Simulation summary

| Compound | Symmetry | Case | Functional | Remark | Volume [Å³/atom] | observed |
|---|---|---|---|---|---|---|
| In2Au | Pnma, No. 62 | - | PET-MAD-S 1.6 (machine-learned potential) | - | 23 | In2Au (Fm-3m): volume = 22.91 Å³/atom (diffraction) |
| PtCo2V | P4/mmm, No. 123 | - | DFT (r2SCAN) | doubtful | 12 | - |
| CaAl2ZrO6 | R3 | - | GAM | - | 11 | - |
| InScPt2Ga2 | P-3m1 | at 7.5 GPa | DFT (r2SCAN) | - | 16 | - |
| BiMgNaI6 | P312, No. 149 | - | hybrid DFT (HSE06) | - | 40 | - |
| CB4Cl6O | R3m, No. 160 | at 0.5 GPa | rev-vdW-DF2 | - | 20 | CB4Cl6O (R3m) at ambient pressure: volume = 22.69 Å³/atom (292 K, diffraction) |
| Ir3Co | I4/mmm | +1% uniaxial strain along [001] | DFT (r2SCAN) | doubtful | 14 | - |
| C7H5NO5 | P-1, No. 2 | - | r2SCAN+rVV10 | - | 9 | volume = 9.91 Å³/atom (120 K, diffraction) |
| CaSr2BaS4 | Cmmm, No. 65 | -3% biaxial strain in the (001) plane | PET-OMat-S (machine-learned potential) | - | 27 | - |
| PdNbSi | Pnma, No. 62 | -1% biaxial strain in the (001) plane | DFT (r2SCAN) | - | 15 | - |
| SnVTeS2Se | Cm, No. 8 | - | r2SCAN+rVV10 | - | 24 | - |
| VRh3 | Pm-3m | -0.8% biaxial strain in the (001) plane | DFT (r2SCAN) | - | 13 | unstrained VRh3 (Pm-3m): volume = 13.66 Å³/atom (diffraction) |
| Na3SbTe4 | I-43m, No. 217 | - | PBEsol+D3(BJ) | - | 28 | - |
| Ba3Sc2Bi4 | C2/m | - | PET-MAD-S 1.6+D3(BJ) (machine-learned potential) | - | 39 | - |
| CuGeSiP3 | Cm, No. 8 | -1.5% biaxial strain in the (100) plane | PET-OMat-S (machine-learned potential) | - | 19 | - |
| Cs2SiH6 | Fm-3m, No. 225 | -1% uniaxial strain along [001] | hybrid DFT (HSE06) | - | 17 | - |